Calculated properties

[LAK] WBiO4 (space group I41/a): calculated VBM–CBM gap = 0.00 eV
[MACE-MPA-0 (machine-learned potential)] ZnCNi3 (space group Pm-3m): volume per atom = 10.6 A^3/atom
[PET-OMat-S (machine-learned potential)] Sr2TiSnO6 (space group #83): volume per atom = 13.0 A^3/atom
[DFT-r2SCAN] ordered Cd0.5Zn0.5Se0.5Te0.25S0.25 (space group #156), using the Hg2Zn2Se2TeS cell parameters: lowest zone-center optical phonon frequency (negative if imaginary) = 28.99 cm-1
[PBE+D3(BJ)] AlCl3 (space group C2/m), -1% biaxial strain in the (001) plane: static relative permittivity = 5.5
[Stillinger-Weber (force field)] ordered Hg0.25Zn0.75Te (space group #156): lowest zone-center optical phonon frequency (negative if imaginary) = 31.57 cm-1
[r2SCAN+rVV10] hexagonal NiTe: volume per atom = 18.1 A^3/atom; vs observed: volume = 18.15 Å³/atom (diffraction)
[DFT-PBE] ordered PbZr0.5Ti0.5O3 (space group #25), initial symmetry Pm: total-energy difference E − E_Pmm2 = 0.00 meV/atom